We ran PET-OMat-S (machine-learned potential) on UCdO$_4$ (R-3m) and found that its mean atomic volume is 13.0 Å³ per atom. In experiments on UCdO4 (Cmmm), the volume is 14.09 Å³/atom (diffraction).